Computed values

Q: What does PBE+U give for NaV6Au2O12 (space group P-3)?
A: The cell length a is 9.433 Å and the c is 3.089 Å.

Task: estimate the PBEsol result for rhombohedral La₂AlGaO₆ (space group R3̄, no. 148) (at 5 GPa) (remark: doubtful).
Answer: directionally averaged hole effective mass (harmonic mean) 1.597 m_0

Task: estimate the PET-OMat-S (machine-learned potential) result for trigonal WSiC₂ (space group P3m1, no. 156) ((0001)-plane biaxial strain: +2.25%) (remark: without LO-TO splitting).
Answer: top zone-centre optical mode 714 1/cm

Task: estimate the PBEsol result for CsCl-type TiRu (at 6 GPa).
Answer: cell length a 3.019 Å, ρ 8.986 g/cm3, average nearest-neighbor distance 2.615 Å, shortest center-to-vertex distance in the Ru coordination polyhedron 2.615 Å, maximum first-shell Ru–neighbour separation r_max 2.615 Å and dilatation ΔV/V -2.415 %
As measured, TiRu (CsCl type, Pm-3m) at ambient pressure has a = 3.06 Å.

Q: What does MACE-MPA-0 (machine-learned potential) give for LuNi5 (space group P6/mmm) (+2.4% biaxial strain in the (11-20) plane, other dimensions held)?
A: The E_strained − E_unstrained is 17.02 meV atom⁻¹ and the average in-plane stress (tensile positive) is 7.995 GPa.

Q: What does PBE give for orthorhombic ZrNb₃Si₂Ge₂ (space group Pmm2, no. 25)?
A: The electronic density of states near the Fermi level (within about 0.2 eV) is 0.543 states/eV per atom.

Task: estimate the HSE06 result for rhombohedral TiPTe₃ (space group R3̄, no. 148).
Answer: magnetic moment per atom 0.23 μ_B/atom

Q: What does LDA give for rhombohedral Bi₃Se₄ (space group R3̄m, no. 166)?
A: The mean atomic volume is 27.4 Å³/atom.
When it is measured, the volume is 29.67 Å³/atom (diffraction).

Task: estimate the WC result for rhombohedral Ni₃Fe (space group R3̄m, no. 166) (at 3 GPa).
Answer: theoretical band gap 0.00 eV

Task: estimate the GW (G₀W₀@PBEsol) result for rhombohedral CuAlC₂O₆ (space group R3̄, no. 148).
Answer: theoretical direct band gap 2.933 eV

Task: estimate the LDA result for monoclinic ordered GeS₀.₂₅Te₀.₇₅ (space group Pm, no. 6) ((010)-plane biaxial strain: +4.5%).
Answer: average in-plane stress (tensile positive) 2.422 GPa

Q: What does PBE give for tetragonal CsPb₄As₃ (space group P4/mmm, no. 123) (keeping the CsHg₄As₃ lattice)?
A: The electronic density of states near the Fermi level (within about 0.2 eV) is 0.624 states/eV per atom.

Task: estimate the PBE result for monoclinic RuCoNi₂Si₈ (space group P2/m, no. 10) (at 7.5 GPa).
Answer: cell length a 6.655 Å, unit-cell edge length b 3.771 Å, c 6.663 Å, ρ 5.317 g/cm3, average nearest-neighbor distance 2.304 Å and shortest center-to-vertex distance in the Co coordination polyhedron 2.265 Å

Q: What does PBE give for rhombohedral Li₈VO₆ (space group R3̄, no. 148) ((0001)-plane biaxial strain: +1.5%)?
A: The max. atomic spin moment m_s is 1.069 μB.

Q: What does PBE+D3 give for SnZnO2 (space group P4mm) (at 4 GPa)?
A: The theoretical band gap is 0.95 eV.

Q: What does PBE give for rhombohedral Ti₃Nb₂N₅ (space group R3̄m, no. 166) ((101̄0)-plane biaxial strain: -3.6%)?
A: The theoretical band gap is 0.00 eV.

Q: What does LDA give for rhombohedral Al₂InGaO₆ (space group R3, no. 146) ((0001)-plane biaxial strain: -1%)?
A: The theoretical direct band gap is 2.861 eV.

Q: What does PBEsol give for trigonal Al₅InAs₆ (space group P31m, no. 157)?
A: The ρ is 4.099 g/cm3, the average nearest-neighbor distance is 2.466 Å, the cell length a is 7.011 Å, the c is 6.656 Å and the average distance from the As site to its 4 nearest neighbors is 2.486 Å.

Q: What does PET-OMat-S (machine-learned potential) give for cubic K₂HfF₆ (potassium hafnium fluoride) (space group Fm3̄m, no. 225)?
A: The mean atomic volume is 18.6 Å³/atom.

Q: What does r2SCAN give for an isolated sheet of GeO (germanous oxide)?
A: The minimum optical phonon frequency ω_min at the Γ point (imaginary modes negative) is 130.3 1/cm.

Task: estimate the r2SCAN result for monoclinic AgPSe₂ (space group C2/m, no. 12).
Answer: ρ 5.224 g/cm3, average nearest-neighbor distance 2.382 Å, cell length a 8.469 Å, c 5.517 Å, angle between the a and c axes of the conventional cell 96.93 degrees and average distance from the Ag site to its 6 nearest neighbors 2.916 Å

Task: estimate the PBEsol result for orthorhombic SnGeSeTe (space group Pmm2, no. 25).
Answer: cell length a 4.153 Å, unit-cell edge length b 5.910 Å, c 4.454 Å, ρ 6.043 g/cm3, average nearest-neighbor distance 2.819 Å and shortest center-to-vertex distance in the Te coordination polyhedron 2.984 Å

Q: What does PBEsol give for hexagonal CsScBr₃ (space group P6₃/mmc, no. 194)?
A: The ΔH_f is -1.87 eV per atom.

Task: estimate the r²SCAN+D3(BJ) result for BAlNAs (space group Pmc21) (remark: doubtful: it includes the strain energy of another functional's geometry).
Answer: ΔH_f -0.55 eV per atom